- epsilon-In2S3, (0001)-plane biaxial strain: +1.6%: PBE0 (remark: doubtful: the step to a band edge, which was taken from another method's bands, may not hold here) theoretical direct band gap 1.916 eV [experiment: unstrained In2S3 (β, tetragonal, spinel type, I41/amd): smallest direct gap 2.03 eV]
- GaAlO3 (space group P2_1), under uniaxial strain of +1.5% in the [100] direction: GGA-PBE theoretical direct band gap 3.112 eV [experiment: GaAlO3 (alloy, R-3c): band gap 6.45 eV (film, XPS energy-loss onset)]
- W3MoS8 (space group Imm2): LDA theoretical direct band gap 1.551 eV [experiment: Mo0.25W0.75S2 (alloy, P63/mmc): band gap 2.27 eV (1 layer, 300 K, scanning tunnelling spectroscopy)]
- NaLiTaNbO6 (space group R3), under biaxial strain of +2% in the (10-10) plane, other dimensions fixed: mBJ theoretical direct band gap 3.971 eV
- zinc-blende LiBr: vdW-DF2 theoretical direct band gap 4.853 eV [experiment: LiBr (Fm-3m): band gap 7.6 eV]
- SrAl4O7 (space group C2/c), under uniaxial strain of -1.2% in the [100] direction: HSE06@PBE theoretical direct band gap 5.603 eV [experiment: SrAl4O7 (C2/c): optical gap 5.11 eV (powder, doped with 15% Dy3+, combustion synthesis, UV absorption)]
- Zn2Sn3O8 (space group C2/m), at a pressure of 4.5 GPa: PBE0@PBE theoretical direct band gap 4.132 eV
- Hf3ZrO8 (space group Pmm2): r²SCAN theoretical direct band gap 5.088 eV
- SnPbSTe (space group R3m): LDA theoretical direct band gap 0.997 eV
- Ge5SSeTe3 (space group Cm), under uniaxial strain of +3% in the [010] direction: HSEsol theoretical direct band gap 0.897 eV
- TiSiO4 (space group Cmmm): LAK theoretical direct band gap 1.609 eV
- GeO2 (space group Pa-3): HSE theoretical direct band gap 2.897 eV [experiment: GeO2 (rutile, P42/mnm): band gap 4.68 eV]
- In3GaP4 (space group P-43m): HSE theoretical direct band gap 1.697 eV [experiment: In0.75Ga0.25P (P63mc): band gap 1.6 eV (nanostructure, 10 K, photoluminescence assigned to band-to-band emission)]
- Al2Te3 (space group P6_1), at a pressure of 2 GPa: HSE06@PBE theoretical direct band gap 2.002 eV [experiment: Al2Te3 (wurtzite, P63mc) at ambient pressure: optical gap 2.2 eV (300 K)]
- Pb3STe2 (space group I4/mmm): B3LYP theoretical direct band gap 1.197 eV
- Al6PAs3Sb2 (space group P3m1), at 6 GPa: GGA-PBEsol theoretical direct band gap 0.527 eV
- Mg8S7Se (space group P3m1), uniaxial ε_[1-100] = +1%, ε⊥ = 0: GGA-PBE theoretical direct band gap 2.562 eV
- MoSe2, sheet, on the lattice of MoS2: GGA-PBEsol theoretical direct band gap 1.962 eV
- B1 NaI: GGA-PBE theoretical direct band gap 3.671 eV [experiment: band gap 5.9 eV (300 K, Tl-activated scintillator)]
- Ge2SeTe (space group Cm), +1.2% shear strain between [100] and [010]: HSE06@PBE (remark: doubtful: a label or description may not fit the structure that was computed) theoretical direct band gap 0.968 eV
- 4H-SiC (space group P63mc): LDA theoretical direct band gap 3.320 eV [experiment: SiC (3C, F-43m): smallest direct gap 5.8 eV (X5v-X1c critical point transition, assigned with band calculation, reflectivity)]
- AlSb (space group F-43m): LDA theoretical direct band gap 1.248 eV [experiment: smallest direct gap 2.22 eV (single crystal, 300 K, p-type, electroreflectance)]
- PbSi2C3 (space group Imm2), +2.4% uniaxial strain along [010], other dimensions held: PBEsol+D3(BJ) theoretical direct band gap 0.362 eV
- SrPbZr2O6 (space group Pmm2): HSE06@PBE theoretical direct band gap 4.907 eV
- layered hexagonal AlN, P63/mmc starting geometry: GW (G₀W₀@PBE) theoretical direct band gap 4.765 eV [experiment: AlN (F-43m): smallest direct gap 5.93 eV (film, spectroscopic ellipsometry)]
- alpha-CsPbI3: r²SCAN theoretical direct band gap 1.731 eV
- Pb2MgSe2Te (space group P-3m1), under uniaxial strain of +2.4% in the [0001] direction: HSE06@PBE theoretical direct band gap 1.325 eV
- MgZn4S5 (space group R3m), -1.2% uniaxial strain along [11-20]: optB88-vdW theoretical direct band gap 2.404 eV
- Na2SO (space group P31m): B3LYP theoretical direct band gap 3.289 eV
- InAlPAs (space group R3m): optB88-vdW theoretical direct band gap 0.476 eV
- BaMgFeH6 (space group F-43m): GGA-PBEsol theoretical direct band gap 1.366 eV
- PbHfO3 (space group Amm2), under biaxial strain of +2.4% in the (100) plane, other dimensions fixed: GLLB-SC theoretical direct band gap 5.110 eV [experiment: unstrained PbHfO3 (perovskite, Pbam): band gap 3.4 eV (optical measurement)]